First-principles data

compound  space group  system  theory  remark  result  measured
Ti$_5$Te$_6$Se$_2$  C2/m, monoclinic  -  MACE-MPA-0 (machine-learned potential)  -  cell volume per atom 25.5 Å³ per atom  -
Cs$_2$K$_2$HfSe$_4$  C222, orthorhombic  -  LDA  -  electron effective mass 0.44 m0  -
In$_2$Pb  Fm$\bar{3}$m, cubic  -  r2SCAN  without LO-TO splitting  highest-frequency Γ mode without LO–TO splitting 85 1/cm  -
TaMnRh$_6$  P4/mmm, tetragonal  -  r2SCAN  -  a-axis lattice constant 5.439 Å; c-axis lattice parameter 3.839 Å; density 12.48 g/cm^3; mean nearest-neighbour distance 2.713 Å  -
Ce$_2$O$_2$Te  I4/mmm, tetragonal  -  HSE06  -  net spin moment 0.40 μB/atom  -
Mg$_2$SnSiN$_4$  I$\bar{4}$, tetragonal  uniaxial strain ε = -1% along [001]  PBEsol  without LO-TO splitting  highest-frequency Γ mode without LO–TO splitting 769 1/cm  -
AlN  Fm$\bar{3}$m, cubic  uniaxial strain ε = -2% along [110]  WC  -  hole effective mass (harmonic mean over directions) 0.594 m0  -
Y2Hf2Ir3  R-3m  -  r2SCAN  -  cell volume per atom 20.9 Å³ per atom  -
FePd$_3$Au  Cmcm, orthorhombic  -  HISS  -  near-Fermi-level density of states (DOS, window half-width ≈ 0.2 eV) 0.233 states/eV per atom; spin polarisation of the electronic states near the Fermi level -6.90 %; largest on-site spin moment 3.712 Bohr magnetons  -
AlYAg$_2$  Fm$\bar{3}$m, cubic  -  HSE03  -  computed E$_g$ 0.00 eV  -
Cu$_2$ZnGaTe$_4$  C2, monoclinic  -  HSE06  doubtful: it includes the strain energy of another functional's geometry  energy difference ΔE with respect to the I$\bar{4}$2m ordered configuration -0.770 meV/atom  -
monoclinic Au2HgSnSSe3  Cm  -  optB88-vdW  -  ΔE$_f$ -0.14 eV per atom  -
BaPdS$_2$  Cmcm, orthorhombic  (001)-plane biaxial strain: -3%, cell clamped out of plane  PBEsol  -  energy difference ΔE with respect to the unstrained lattice 19.26 meV/atom; mean in-plane stress (negative in compression) -4.381 GPa  -
In$_3$GaBAs$_5$  R3m, rhombohedral  -  HSE06  -  computed E$_g$ 0.00 eV  -
ZnCd$_3$TeSe$_3$  R3m, rhombohedral  -  MACE-MPA-0 (machine-learned potential)  -  bulk modulus K 42 GPa  -
C$_{50}$H$_{56}$F$_4$N$_4$O$_2$  P$\bar{1}$, triclinic  -  rVV10  -  hole effective mass (harmonic mean over directions) 2.617 m0  -
CaSnSb$_2$O$_8$  Cmmm, orthorhombic  -  PBEsol  -  ΔE$_f$ -1.85 eV per atom  -
Sr$_3$MoO$_6$  C2/m, monoclinic  external pressure of 20 GPa  PBEsol+U  -  computed minimum direct band gap 3.092 eV  -
PbHgSe$_2$  I$\bar{4}$2d, tetragonal  -  r2SCAN  -  ΔE$_f$ -0.33 eV per atom  -
CaPb2Te3  Immm  -  LDA  without LO-TO splitting  highest-frequency Γ mode without LO–TO splitting 174 1/cm  -
ScTe  P6$_3$/mmc, hexagonal  -  HSE06  -  cell volume per atom 25.0 Å³ per atom  volume 24.71 Å³/atom (293 K, diffraction)
NaAlS2  R3m  on the lattice of AgAlS2  HSE06  -  mean nearest-neighbour distance 2.435 Å; mean bond length between the Na site and its 4 nearest neighbours 2.646 Å  -
ScZnGaO4  R3m  +1.2% biaxial strain in the (0001) plane  PBEsol  -  computed E$_g$ 2.39 eV  -
Mn$_4$OsGa  C2/m, monoclinic  -  optPBE-vdW  doubtful  near-Fermi-level density of states (DOS, window half-width ≈ 0.2 eV) 0.914 states/eV per atom; spin polarisation of the electronic states near the Fermi level 7.35 %; largest on-site spin moment 2.288 Bohr magnetons  -
CO$_2$-III  Cmce, orthorhombic  external pressure of 2 GPa  mBJ  -  electron effective mass 1.77 m0  -
Sr$_3$Al$_2$O$_6$  R$\bar{3}$c, rhombohedral  -  PBEsol  -  average high-frequency dielectric constant 3.630; orientationally averaged refractive index in the long-wavelength limit 1.905; birefringence (n$_e$ − n$_o$) 0.073  Sr3Al2O6 (phase not stated): refractive index 1.728 (at 589 nm)
ZrTi$_4$Se$_{10}$  P$\bar{3}$m1, trigonal  -  rVV10  -  near-Fermi-level density of states (DOS, window half-width ≈ 0.4 eV) 0.399 states/eV per atom; isotropic shear modulus μ (Hill approximation) 23.35 GPa; VRH Young's modulus 58.26 GPa; C$_{11}$ 106.7 GPa; C$_{12}$ 25.62 GPa; C$_{13}$ 15.81 GPa  -
MgZn$_3$O$_4$  Pm, monoclinic  uniaxial strain ε = -0.75% along [001]  PBEsol  -  energy difference ΔE with respect to the unstrained lattice 0.261 meV/atom; longitudinal stress in uniaxial tension (+) or compression (−) -0.852 GPa  -
MgPd$_5$Hg$_2$  I4/mmm, tetragonal  -  PBEsol  -  cell volume per atom 16.0 Å³ per atom  -
K$_2$TeCl$_4$I$_2$  I4/mmm, tetragonal  -  PBEsol  -  computed minimum direct band gap 2.095 eV  -
NbCoGa  P-62m  -  PBEsol  -  near-Fermi-level density of states (DOS, window half-width ≈ 0.2 eV) 0.614 states/eV per atom  -
BaNiO3-type BaTiSe$_3$  -  uniaxial strain ε = -1% along [0001]  vdW-DF-cx  doubtful  near-Fermi-level density of states (DOS, window half-width ≈ 0.2 eV) 0.385 states/eV per atom  -